First-principles data

Q: What does optB88-vdW give for ZnPbTe2 [P-6m2]?
A: The cell volume per atom is 39.6 Å³/atom.

Q: What does PET-MAD-S 1.6 (machine-learned potential) give for Sn2CuAu [P-3m1] (-1.5% [1-100] uniaxial strain)?
A: The cell volume per atom is 20.6 Å³/atom.

Task: estimate the vdW-DF-cx result for GaIn2AsSb2 [C2].
Answer: cell volume per atom 25.1 Å³/atom

Q: What does MACE-MPA-0 (machine-learned potential) give for ordered SnTe0.5S0.5 [P4/mmm]?
A: The cell volume per atom is 29.1 Å³/atom.

Task: estimate the PBE result for In2PSb [R3m] (+1% biaxial strain in the (0001) plane).
Answer: cell volume per atom 31.8 Å³/atom

Q: What does PET-OMat-S (machine-learned potential) give for Ni3Ga [Fm-3m]?
A: The cell volume per atom is 11.4 Å³/atom.

Task: estimate the LDA result for Hg2PCl [P3m1].
Answer: cell volume per atom 26.7 Å³/atom

Task: estimate the PET-OMat-S (machine-learned potential) result for ordered Sn0.5Ge0.5 [Cm] (biaxially strained by -0.5% in the (001) plane).
Answer: cell volume per atom 23.9 Å³/atom

Task: estimate the revPBE result for InCuO [Aem2] (-1% uniaxial strain along [100]).
Answer: cell volume per atom 18.5 Å³/atom

Task: estimate the PBE result for rock-salt strontium monoselenide [Fm-3m].
Answer: cell volume per atom 31.2 Å³/atom
Experimentally, it has a volume of 30.23 Å³/atom (diffraction).

Q: What does PET-MAD-S 1.6 (machine-learned potential) give for Be2CaN2 [P-3m1]?
A: The cell volume per atom is 9.1 Å³/atom.
In experiments on Be2CaN2 (I4/mcm), the volume is 10.64 Å³/atom (diffraction).

Q: What does PBEsol give for CrSi2-type tantalum digermanide (+3% [0001] uniaxial strain)?
A: The cell volume per atom is 16.1 Å³/atom.
When unstrained TaGe2 (P6222) is measured, the volume is 15.79 Å³/atom (diffraction).

Q: What does PET-MAD-S 1.6 (machine-learned potential) give for GaIn6N2As5 [R3m]?
A: The cell volume per atom is 23.6 Å³/atom.

Task: estimate the rVV10 result for 2H-tungsten telluride.
Answer: cell volume per atom 26.8 Å³/atom

Q: What does PBEsol give for Cu5Ca [P6/mmm] (biaxially strained by +1% in the (11-20) plane)?
A: The cell volume per atom is 14.5 Å³/atom.

Task: estimate the LDA result for PbAgAu2 [P-6m2] (external pressure of 0.5 GPa).
Answer: cell volume per atom 21.6 Å³/atom

Q: What does PET-OMat-S (machine-learned potential) give for hafnium dioxide (HfO2) [P4_2/nmc] (+2% [001] uniaxial strain)?
A: The cell volume per atom is 11.4 Å³/atom.
Experiment gives unstrained HfO2 (P21/c) a volume of 11.53 Å³/atom (diffraction).

Task: estimate the WC result for AlIn3Sb4 [P-43m].
Answer: cell volume per atom 33.6 Å³/atom

Task: estimate the MACE-MPA-0 (machine-learned potential) result for Mo2AlAgO8 [P2] (biaxially strained by -1.5% in the (001) plane).
Answer: cell volume per atom 11.5 Å³/atom

Q: What does LDA give for gallium(III) arsenide (GaAs)?
A: The cell volume per atom is 22.3 Å³/atom.
Measurements on it find a volume of 22.59 Å³/atom (diffraction).

Q: What does AM05 give for AgMo [P4/mmm]?
A: The cell volume per atom is 15.7 Å³/atom.

Q: What does SevenNet-l3i5 (machine-learned potential) give for InTi2N MAX phase (external pressure of 12 GPa)?
A: The cell volume per atom is 13.6 Å³/atom.

Q: What does PBEsol give for Cu [Fm-3m]?
A: The cell volume per atom is 11.3 Å³/atom.
Measurements on it find a volume of 11.79 Å³/atom (293 K, diffraction).

Task: estimate the bond-order (force field) result for Cd2SeTe [R3m] (-1% biaxial strain in the (0001) plane).
Answer: cell volume per atom 30.3 Å³/atom

Q: What does PBEsol give for WTiO5 [Pmc2_1]?
A: The cell volume per atom is 16.0 Å³/atom.

Task: estimate the rev-vdW-DF2 result for Ge4SSe2Te [Pm] (-1% [010] uniaxial strain).
Answer: cell volume per atom 24.2 Å³/atom

Q: What does r2SCAN give for MnNi2Si [Fm-3m]?
A: The cell volume per atom is 11.4 Å³/atom.

Task: estimate the LDA result for InBBi2 [R3m].
Answer: cell volume per atom 26.3 Å³/atom

Q: What does PET-OMAD-S (machine-learned potential) give for cubic perovskite caesium germanium iodide?
A: The cell volume per atom is 39.7 Å³/atom.
In experiments on CsGeI3 (R3m), the volume is 42.79 Å³/atom (293 K, diffraction).

Q: What does PBEsol give for ScLiSTe [Pmm2] (biaxially strained by -2% in the (001) plane)?
A: The cell volume per atom is 21.2 Å³/atom.

Task: estimate the PBEsol result for MoNbAs4 [Cm] (+2.4% [010] uniaxial strain).
Answer: cell volume per atom 17.7 Å³/atom

Q: What does PET-OMat-S (machine-learned potential) give for Fe2PtPd [Cmmm] (at 4 GPa)?
A: The cell volume per atom is 12.8 Å³/atom.